Simulation summary

Q: What does PET-OMAD-S (machine-learned potential) give for orthorhombic AlTlNP (Pmc2$_1$)?
A: The lowest zone-center optical phonon frequency (negative if imaginary) is 48.89 1/cm.

Q: What does PBEsol give for cubic WZnBa$_2$S$_6$ (Fm$\bar{3}$m)?
A: The mean density of states in a window of roughly ±0.2 eV centred on E$_F$ is 0.229 states/eV per atom.

Task: estimate the HSE06 result for LaPtSi (I41md) (-1.5% biaxial strain in the (001) plane) (remark: doubtful).
Answer: elastic strain energy 4.852 meV atom⁻¹

Task: estimate the r2SCAN result for Cs4RbCuO2Te (P4/mmm) (on the lattice of Cs4RbCuO2Se).
Answer: mean nearest-neighbor separation 2.647 angstrom and average of the 12 shortest interatomic distances from the Te site 3.965 angstrom

Q: What does r2SCAN give for orthorhombic Ni$_2$ZrTi (Amm2)?
A: The mean density of states in a window of roughly ±0.2 eV centred on E$_F$ is 0.587 states/eV per atom, the mean magnitude of the group velocity on the Fermi surface is 2.904 10⁵ m/s, the Drude plasma energy ħω_p averaged over directions is 3.345 eV and the ρ$_{0λ}$ averaged over transport directions is 15.89 10⁻¹⁶ Ω m².

Q: What does rSCAN give for trigonal Pd$_9$Fe$_2$Hf (P$\bar{3}$m1) (remark: not the ground state)?
A: The magnetic moment is 0.7 μ_B/atom.

Task: estimate the PET-MAD-S 1.6 (machine-learned potential) result for orthorhombic Pt$_2$LuLa (Amm2).
Answer: E$_f$ -1.3 eV atom⁻¹

Task: estimate the HSE06 result for tetragonal Ru$_2$BaSb$_2$ (I4/mmm).
Answer: mean atomic volume 24 Å^3/atom

Task: estimate the r2SCAN result for tetragonal VTlCs$_2$Se$_4$ (I$\bar{4}$2m) (-0.75% uniaxial strain along [110]).
Answer: lowest zone-center optical phonon frequency (negative if imaginary) 30.11 1/cm

Q: What does PET-OMAD-S (machine-learned potential) give for orthorhombic PdHfGe (Pnma)?
A: The G$_{Hill}$ is 75.75 GPa, the VRH-averaged elastic modulus E is 195.2 GPa, the maximum zone-centre vibrational frequency of the computational cell is 241.9 1/cm, the Poisson's ratio ν$_H$ in the Hill approximation is 0.289, the isotropic aggregate V$_P$ is 4.606 km s⁻¹ and the transverse elastic wave velocity in the polycrystal is 2.510 km s⁻¹.

Q: What does PBEsol give for cubic La$_2$BaO$_4$ (Fd$\bar{3}$m) (remark: without LO-TO splitting)?
A: The ω$_{max}$(Γ) is 482 1/cm.

Q: What does HSE06 give for trigonal Ca$_3$S$_2$Se (P$\bar{3}$m1)?
A: The computed band gap E$_g$ is 3.1 eV.

Task: estimate the HSE06 result for cubic PtMoTi$_2$ (Fm$\bar{3}$m).
Answer: E$_f$ -0.8 eV atom⁻¹

Task: estimate the r2SCAN+SOC result for InGeTe2 (R-3m) (-1% uniaxial strain along [1-100]).
Answer: mean density of states in a window of roughly ±0.2 eV centred on E$_F$ 0.380 states/eV per atom, mean magnitude of the group velocity on the Fermi surface 7.630 10⁵ m/s, elastic strain energy 0.432 meV atom⁻¹ and uniaxial stress (+ tensile, − compressive) -0.507 GPa

Task: estimate the PET-OMat-S (machine-learned potential) result for orthorhombic Al$_3$AgTi$_2$ (Cmmm) (+1.5% biaxial strain in the (010) plane, other dimensions held).
Answer: lowest zone-center optical phonon frequency (negative if imaginary) 84.98 1/cm

Q: What does r2SCAN+rVV10+SOC give for orthorhombic W$_2$ScB$_4$ (Immm)?
A: The computed band gap E$_g$ is 0.0 eV.

Q: What does rVV10 give for 1T-NbSe$_2$ (P$\bar{3}$m1)?
A: The lowest zone-center optical phonon frequency (negative if imaginary) is 140.4 1/cm.

Q: What does HSEsol give for tetragonal Ru$_2$ZrHfSb$_2$ (P$\bar{4}$m2) (+2.4% uniaxial strain along [110])?
A: The mean atomic volume is 20 Å^3/atom.

Task: estimate the r2SCAN result for awaruite (FeNi$_3$).
Answer: crystal density 8.876 g/cm^3, mean nearest-neighbor separation 2.485 angstrom, cell length a 3.514 angstrom and average of the 12 shortest interatomic distances from the Fe site 2.485 angstrom
In the lab, it shows a = 3.555 Å (L1_2).

Task: estimate the LC-ωPBE result for rhombohedral F (R$\bar{3}$m) (remark: doubtful: the result may owe much to the strain of another method's geometry).
Answer: computed minimum vertical band gap 12.11 eV

Task: estimate the BEEF-vdW result for monoclinic Cd$_3$PCl$_3$ (Pm).
Answer: mean atomic volume 31 Å^3/atom
In experiments on Cd3PCl3 (P-3m1), the volume is 25.71 Å³/atom (diffraction).

Q: What does HSE06 give for orthorhombic Mg$_2$Pb$_2$S$_3$Se (Pmm2)?
A: The E$_f$ is -0.9 eV atom⁻¹.

Task: estimate the PBEsol result for hexagonal InNb$_4$C$_2$P (P$\bar{6}$m2).
Answer: bulk elastic modulus 193 GPa

Task: estimate the DD-r2SCANH result for orthorhombic Al$_2$O$_3$ (Cmc2$_1$) (+3% biaxial strain in the (001) plane).
Answer: computed band gap E$_g$ 8.2 eV
In the lab, unstrained Al2O3 (phase not stated) shows a band gap of 8.8 eV (approximate).